First-principles data

- trigonal P2O2S (space group P-3m1, #164): DFT (PBEsol) (remark: without LO-TO splitting) top optical phonon 1114 cm⁻¹
- tetragonal Al3Ga2InP6 (space group P-4m2, #115): DFT (PBEsol) transverse speed of sound in a polycrystal 3.621 km/s, elastic Debye temperature 434.2 K
- orthorhombic ordered Hf0.25Zr1.75Si (space group Amm2, #38): DFT (PBEsol) density of states within about 0.4 eV of the Fermi level 0.571 states/eV per atom, shear modulus (Hill average) 93.79 GPa, Young's modulus (Hill average) 228.8 GPa, highest zone-centre vibration of the computed cell 340.3 cm⁻¹, energy of mixing from Hf2Si and Zr2Si in the I4/mcm structure 0.800 meV/atom, Poisson's ratio (Hill average) 0.220
- SnGe3 (space group R-3m), +3% uniaxial strain along [11-20]: DFT (PBEsol) density of states within about 0.2 eV of the Fermi level 0.073 states/eV per atom, energy relative to the unstrained cell 6.132 meV/atom, uniaxial stress, positive in tension 2.552 GPa
- cubic Mg4P6As12S (space group I-43m, #217): MS1 energy of formation 0.00 eV per atom
- kesterite ZnCu2GeTe4, +0.5% biaxial strain parallel to (110): HISS calculated band gap 1.03 eV
- cubic AlWTaTi (space group F-43m, #216): DFT (LDA) Poisson's ratio (Hill average) 0.364, longitudinal speed of sound in a polycrystal 4.909 km/s, transverse speed of sound in a polycrystal 2.272 km/s, elastic Debye temperature 304.5 K
- trigonal In5AlP6 (space group P-31m, #162): DFT (PBEsol) volume 19.9 Å³ per atom
- orthorhombic BAl4As4Sb (space group Imm2, #44): GW (G₀W₀@r²SCAN) calculated band gap 1.28 eV
- cubic CoAuP (space group F-43m, #216): DFT (PBEsol) energy of formation 0.06 eV per atom
- hexagonal CuLaSb (space group P-6m2, #187): DFT (r2SCAN) density 7.208 g/cm³, mean distance to the nearest neighbour 2.823 Å, lattice constant a 4.410 Å, lattice constant c 4.434 Å, mean distance from the Cu site to its 3 nearest neighbours 2.546 Å
- triclinic Al4Se3SH4 (space group P1, #1): rVV10 (remark: doubtful: the cell may not be fully relaxed) highest zone-centre vibration of the computed cell 4275 cm⁻¹
- hexagonal ZnTi6Si (space group P-6m2, #187): hybrid DFT (HSE06) energy of formation -0.30 eV per atom
- orthorhombic Cu2GeS3 (space group Imm2, #44), under uniaxial strain of +2.4% in the [001] direction: DFT (PBEsol) density of states within about 0.2 eV of the Fermi level 0.088 states/eV per atom, energy relative to the unstrained cell 1.822 meV/atom, uniaxial stress, positive in tension 1.393 GPa
- monoclinic In2BiSbTe6 (space group Cm, #8), sheared by +4.5% between the [100] and [010] axes: r²SCAN+D3(BJ) (remark: without LO-TO splitting) top optical phonon 169 cm⁻¹
- trigonal Cu9AuAl2 (space group P-3m1, #164): DFT (PBEsol) bulk modulus 158 GPa
- orthorhombic InAu4Lu (space group Cmmm, #65): DFT (PBEsol) density of states within about 0.2 eV of the Fermi level 0.329 states/eV per atom, shear modulus (Hill average) 35.56 GPa, Young's modulus (Hill average) 97.62 GPa, Drude plasma energy (mean over directions) 5.274 eV, resistivity times mean free path, ρλ (mean over directions) 14.07 10⁻¹⁶ Ω m², Poisson's ratio (Hill average) 0.372
- cubic TiZr3O (space group Pm-3m, #221): DFT (PBEsol) volume 17.4 Å³ per atom
- tetragonal W3Nb (space group P4/mmm, #123): DFT (r2SCAN) resistivity from phonons at 300 K (in the basal plane) 4.065 μΩ cm, resistivity from phonons at 300 K (along c) 4.170 μΩ cm, electron-phonon coupling constant λ 0.199, electrons' mean free path at 300 K 24.13 nm
- tetragonal InHgZnY3 (space group I4/mmm, #139): vdW-DF3-opt2 (remark: doubtful: it includes the strain energy of another functional's geometry) energy of mixing from Y3Zn2In and Y3Hg2In in the P4/mmm structure 11.27 meV/atom
- tetragonal AuSr2O4 (space group I4/mmm, #139): DFT (LDA) elastic constant C33 297.8 GPa, elastic constant C44 51.32 GPa, Poisson's ratio (Hill average) 0.302, longitudinal speed of sound in a polycrystal 5.518 km/s, transverse speed of sound in a polycrystal 2.940 km/s, elastic Debye temperature 403.1 K
- Ir2CdAl (space group P4/mmm): PET-OMat-S (machine-learned potential) lowest optical phonon at the zone centre (negative if imaginary) 94.68 cm⁻¹
- trigonal ordered ZnSe0.25Te0.75 (space group P3m1, #156): DFT (PBEsol) (remark: doubtful) static permittivity 11.1
- trigonal In6P3AsSb2 (space group P3m1, #156), uniaxial strain ∥ [1-100]: -1.5%, transverse dimensions constant: SG4 energy relative to the unstrained cell 1.726 meV/atom, uniaxial stress, positive in tension -1.346 GPa
- tetragonal BiIr2Hf2Sb (space group P-4m2, #115): PET-OMAD-S (machine-learned potential) bulk modulus 154 GPa
- AuIn2 (space group Fm-3m), +1.6% uniaxial strain along [111]: DFT (LDA) density of states within about 0.2 eV of the Fermi level 0.343 states/eV per atom, mean Fermi velocity 11.49 10⁵ m/s
- rhombohedral PbSi8C (space group R3m, #160): rev-vdW-DF2 (remark: doubtful: it includes the strain energy of another functional's geometry) energy of formation 0.37 eV per atom
- ScAlSn (space group Cmcm): hybrid DFT (HSE06) bulk modulus 76 GPa
- monoclinic NbLaBa2O6 (space group C2/m, #12), under uniaxial strain of -2% in the [100] direction: DFT (r2SCAN) volume 16.1 Å³ per atom [observed: unstrained NbLaBa2O6 (C2/m): volume = 15.61 Å³/atom (300 K, diffraction)]
- SrAsH (space group P21/m): PBEsol0+SOC calculated smallest direct gap 1.778 eV, shear modulus (Hill average) 23.86 GPa, Young's modulus (Hill average) 59.32 GPa, Poisson's ratio (Hill average) 0.243, longitudinal speed of sound in a polycrystal 4.092 km/s, transverse speed of sound in a polycrystal 2.384 km/s
- cubic Mn4NiCo3 (space group Im-3m, #229): hybrid DFT (HSE06) net moment 2.53 μB per atom
- tetragonal NbTi2B2 (space group P4/mbm, #127): DFT (PBEsol) density of states within about 0.2 eV of the Fermi level 0.790 states/eV per atom, shear modulus (Hill average) 125.7 GPa, Young's modulus (Hill average) 312.8 GPa, elastic constant C11 414.0 GPa, elastic constant C12 105.9 GPa, elastic constant C13 120.1 GPa